Computed values

When InAsS4 (I-4) is calculated with DFT (PBEsol), the stiffness matrix element C13 is 17.36 GPa, the stiffness matrix element C33 is 29.31 GPa, the stiffness matrix element C44 is 16.07 GPa, the polycrystalline Poisson's ratio ν (Hill average) is 0.255, the polycrystalline longitudinal sound velocity is 2.987 km/s and the aggregate shear-wave velocity VS is 1.712 km/s.
We ran HSE06 hybrid DFT on tetragonal VIr and found that its stiffness matrix element C13 is 213.4 GPa, its stiffness matrix element C33 is 513.1 GPa, its stiffness matrix element C44 is 153.6 GPa, its polycrystalline Poisson's ratio ν (Hill average) is 0.314, its polycrystalline longitudinal sound velocity is 5.726 km/s and its aggregate shear-wave velocity VS is 2.981 km/s.
When Al6Si5 (R-3c, #167) (same cell size and shape as Al6Ge5) is calculated with DFT (PBEsol), the stiffness matrix element C13 is 33.04 GPa, the stiffness matrix element C33 is 146.2 GPa, the stiffness matrix element C44 is 39.32 GPa, the polycrystalline Poisson's ratio ν (Hill average) is 0.231, the polycrystalline longitudinal sound velocity is 7.308 km/s and the aggregate shear-wave velocity VS is 4.320 km/s.
When Ni3Sb (I4/mmm, #139) is calculated with r2SCAN meta-GGA, the stiffness matrix element C13 is 167.0 GPa, the stiffness matrix element C33 is 231.7 GPa, the stiffness matrix element C44 is 73.86 GPa, the polycrystalline Poisson's ratio ν (Hill average) is 0.362, the polycrystalline longitudinal sound velocity is 5.171 km/s and the aggregate shear-wave velocity VS is 2.402 km/s.
When BaNbP2 (R-3m, #166) is calculated with DFT (PBEsol), the stiffness matrix element C13 is 67.25 GPa, the stiffness matrix element C33 is 178.0 GPa, the stiffness matrix element C44 is 80.55 GPa, the polycrystalline Poisson's ratio ν (Hill average) is 0.253, the polycrystalline longitudinal sound velocity is 5.342 km/s and the aggregate shear-wave velocity VS is 3.072 km/s.
When Ni2CuAl (P4/mmm) is calculated with DFT (PBEsol), the stiffness matrix element C13 is 163.9 GPa, the stiffness matrix element C33 is 240.9 GPa, the stiffness matrix element C44 is 142.7 GPa, the polycrystalline Poisson's ratio ν (Hill average) is 0.292, the polycrystalline longitudinal sound velocity is 6.340 km/s and the aggregate shear-wave velocity VS is 3.437 km/s.
We ran r2SCAN meta-GGA on CaBeSbH (P3m1, #156) and found that its stiffness matrix element C13 is 23.26 GPa, its stiffness matrix element C33 is 88.44 GPa, its stiffness matrix element C44 is 38.28 GPa, its polycrystalline Poisson's ratio ν (Hill average) is 0.195, its polycrystalline longitudinal sound velocity is 5.245 km/s and its aggregate shear-wave velocity VS is 3.228 km/s.
We ran DFT (PBEsol) on BaHgZn2 (R3m, #160) and found that its stiffness matrix element C13 is 25.39 GPa, its stiffness matrix element C33 is 63.55 GPa, its stiffness matrix element C44 is 9.43 GPa, its polycrystalline Poisson's ratio ν (Hill average) is 0.336, its polycrystalline longitudinal sound velocity is 2.891 km/s and its aggregate shear-wave velocity VS is 1.436 km/s.
We ran DFT (PBEsol) on MgNi5Sn (P4/mmm, #123) (same cell size and shape as MgPd5Sn) and found that its stiffness matrix element C13 is 33.66 GPa, its stiffness matrix element C33 is 68.29 GPa, its stiffness matrix element C44 is 32.08 GPa, its maximum spin magnetic moment on a single atom is 0.373 μB, its polycrystalline Poisson's ratio ν (Hill average) is 0.246 and its polycrystalline longitudinal sound velocity is 3.313 km/s.
We ran DFT (PBEsol) on Fe7Sn (I4/mmm, #139) and found that its stiffness matrix element C13 is 156.9 GPa, its stiffness matrix element C33 is 210.6 GPa, its stiffness matrix element C44 is 126.9 GPa, its maximum spin magnetic moment on a single atom is 2.488 μB, its polycrystalline Poisson's ratio ν (Hill average) is 0.309 and its polycrystalline longitudinal sound velocity is 5.682 km/s.
Experiment gives unstrained VSi2 (P6222) a Poisson's ratio of 0.158 (single crystal, Hill average of measured single-crystal elastic constants) and a transverse speed of sound of 5.535 km/s (ultrasonic). Experiment gives unstrained VSi2 (P6422) a longitudinal speed of sound of 8.76 km/s (by ultrasonic measurement). When VSi2 (I4/mmm, #139) (same cell size and shape as VGe2) is calculated with r2SCAN meta-GGA, the stiffness matrix element C13 is 25.47 GPa, the stiffness matrix element C33 is 222.5 GPa, the stiffness matrix element C44 is 144.9 GPa, the polycrystalline Poisson's ratio ν (Hill average) is 0.096, the polycrystalline longitudinal sound velocity is 7.320 km/s and the aggregate shear-wave velocity VS is 4.894 km/s.
When NiAs-type ScTe is calculated with DFT (PBEsol), the stiffness matrix element C13 is 67.66 GPa, the stiffness matrix element C33 is 110.6 GPa, the stiffness matrix element C44 is 69.77 GPa, the polycrystalline Poisson's ratio ν (Hill average) is 0.282, the polycrystalline longitudinal sound velocity is 4.515 km/s and the aggregate shear-wave velocity VS is 2.488 km/s.
When unstrained CoNi3 (Fm-3m) is measured, the ordered moment is 1.9 μB (for Co, neutron diffraction). We ran r2SCAN meta-GGA on CoNi3 (I4/mmm, #139) (same cell size and shape as PtNi3) and found that its stiffness matrix element C13 is 98.33 GPa, its stiffness matrix element C33 is 183.6 GPa, its stiffness matrix element C44 is 83.47 GPa, its maximum spin magnetic moment on a single atom is 2.167 μB and its polycrystalline Poisson's ratio ν (Hill average) is 0.349.
When Au2CuGa (P4/mmm) is calculated with DFT (PBEsol), the stiffness matrix element C13 is 146.3 GPa, the stiffness matrix element C33 is 155.8 GPa, the stiffness matrix element C44 is 49.49 GPa, the polycrystalline Poisson's ratio ν (Hill average) is 0.428, the polycrystalline longitudinal sound velocity is 3.533 km/s and the aggregate shear-wave velocity VS is 1.250 km/s.
When LiHg2AlSe4 (I-4, #82) is calculated with DFT (PBEsol), the stiffness matrix element C13 is 36.93 GPa, the stiffness matrix element C33 is 57.37 GPa, the stiffness matrix element C44 is 20.06 GPa, the polycrystalline Poisson's ratio ν (Hill average) is 0.341, the polycrystalline longitudinal sound velocity is 3.257 km/s and the aggregate shear-wave velocity VS is 1.600 km/s.
When ordered In0.2Al0.8P0.4As0.6 (I-4m2, #119) is calculated with r2SCAN meta-GGA, the stiffness matrix element C13 is 57.79 GPa, the stiffness matrix element C33 is 115.2 GPa, the stiffness matrix element C44 is 54.78 GPa, the polycrystalline Poisson's ratio ν (Hill average) is 0.266, the Vickers hardness (empirical model) is 6.492 GPa and the polycrystalline longitudinal sound velocity is 6.040 km/s.
When BeSc2SiN4 (I-42m, #121) is calculated with DFT (PBEsol), the stiffness matrix element C13 is 135.1 GPa, the stiffness matrix element C33 is 256.0 GPa, the stiffness matrix element C44 is 38.57 GPa, the polycrystalline Poisson's ratio ν (Hill average) is 0.373, the polycrystalline longitudinal sound velocity is 8.167 km/s and the aggregate shear-wave velocity VS is 3.672 km/s.
When Li3AgCl4 (R3m, #160) is calculated with WC, the stiffness matrix element C13 is 24.44 GPa, the stiffness matrix element C33 is 45.66 GPa, the stiffness matrix element C44 is 3.57 GPa, the polycrystalline Poisson's ratio ν (Hill average) is 0.426, the polycrystalline longitudinal sound velocity is 3.576 km/s and the aggregate shear-wave velocity VS is 1.281 km/s.
When CoRuAl (P3m1) is calculated with DFT (PBEsol), the stiffness matrix element C13 is 101.5 GPa, the stiffness matrix element C33 is 372.1 GPa, the stiffness matrix element C44 is 93.86 GPa, the maximum spin magnetic moment on a single atom is 1.674 μB, the polycrystalline Poisson's ratio ν (Hill average) is 0.279 and the polycrystalline longitudinal sound velocity is 6.382 km/s.
We ran DFT-LDA on CdZrN2 (I41/amd, #141) and found that its stiffness matrix element C13 is 142.2 GPa, its stiffness matrix element C33 is 218.7 GPa, its stiffness matrix element C44 is 94.33 GPa, its polycrystalline Poisson's ratio ν (Hill average) is 0.303, its polycrystalline longitudinal sound velocity is 6.425 km/s and its aggregate shear-wave velocity VS is 3.413 km/s.
When MnSiN2 (P63/mmc, #194) is calculated with DFT (PBEsol) (remark: not the ground state), the stiffness matrix element C13 is 172.2 GPa, the stiffness matrix element C33 is 744.7 GPa, the stiffness matrix element C44 is 127.6 GPa, the maximum spin magnetic moment on a single atom is 2.234 μB, the polycrystalline Poisson's ratio ν (Hill average) is 0.245 and the polycrystalline longitudinal sound velocity is 8.744 km/s.
When LaPdAs (P-6m2, #187) is calculated with r2SCAN meta-GGA, the stiffness matrix element C13 is 49.26 GPa, the stiffness matrix element C33 is 144.0 GPa, the stiffness matrix element C44 is 34.67 GPa, the polycrystalline Poisson's ratio ν (Hill average) is 0.315, the polycrystalline longitudinal sound velocity is 4.438 km/s and the aggregate shear-wave velocity VS is 2.305 km/s.
We ran DFT (PBEsol) on Fe5BGe2 (I4/mcm, #140) and found that its stiffness matrix element C13 is 100.7 GPa, its stiffness matrix element C33 is 267.5 GPa, its stiffness matrix element C44 is 63.84 GPa, its maximum spin magnetic moment on a single atom is 1.996 μB, its polycrystalline Poisson's ratio ν (Hill average) is 0.300 and its polycrystalline longitudinal sound velocity is 5.920 km/s.
When Cu2Pt (P-3m1) is calculated with DFT (PBEsol), the stiffness matrix element C13 is 134.1 GPa, the stiffness matrix element C33 is 318.3 GPa, the stiffness matrix element C44 is 57.20 GPa, the polycrystalline Poisson's ratio ν (Hill average) is 0.333, the polycrystalline longitudinal sound velocity is 4.730 km/s and the aggregate shear-wave velocity VS is 2.367 km/s.